Benchmark for SrNiSn3 (I4mm)

### Band gap
| source | value | notes |
|---|---|---|
| SCAN | 0.00 eV | calculated |
| OFR2 | 0.00 eV | calculated |
| r2SCAN meta-GGA | 0.00 eV | calculated |
| r2SCAN+SOC | 0.00 eV | calculated |
| DFT (PBE) | 0.00 eV | calculated |
| PBEsol+SOC | 0.00 eV | calculated |
| PBEsol+DMFT | 0.00 eV | calculated |
| HSEsol | 0.00 eV | calculated |
| DFT-LDA | 0.00 eV | calculated |
| SCAN+rVV10 | 0.00 eV | calculated |
| MS-B86bl | 0.00 eV | calculated |
| HISS+SOC | 0.00 eV | calculated |
| DFT (PBEsol) | 0.00 eV | calculated |
| HSE06 hybrid DFT | 0.00 eV | calculated |
| measured | 0 eV | a metal, no gap |

### Lattice constant c
| source | value | notes |
|---|---|---|
| r2SCAN meta-GGA | 10.9 Å | calculated |
| measured | 10.966 Å | X-ray powder diffraction |
| measured | 10.88 Å | single crystal, single-crystal X-ray diffraction |

### Superconducting temperature
| source | value | notes |
|---|---|---|
| r2SCAN meta-GGA | 0 K | calculated |
| PBEsol+SOC | 0 K | calculated |
| measured | 5 K | - |

### Volume
| source | value | notes |
|---|---|---|
| r2SCAN meta-GGA | 24.54 Å³/atom | calculated |
| HISS+SOC | 24.08 Å³/atom | calculated |
| PET-OMat-S (machine-learned potential) | 25.1 Å³/atom | calculated |
| MACE-MPA-0 (machine-learned potential) | 25.29 Å³/atom | calculated |
| DFT-LDA | 23.11 Å³/atom | calculated |
| MS-B86bl | 24.64 Å³/atom | calculated |
| DFT (PBEsol) | 23.95 Å³/atom | calculated |
| DFT (PBE) | 25.23 Å³/atom | calculated |
| r2SCAN+SOC | 24.53 Å³/atom | calculated |
| HSE06 hybrid DFT | 24.41 Å³/atom | calculated |
| measured | 24.44 Å³/atom | diffraction |

### Lattice constant a
| source | value | notes |
|---|---|---|
| r2SCAN meta-GGA | 4.745 Å | calculated |
| measured | 4.74 Å | diffraction |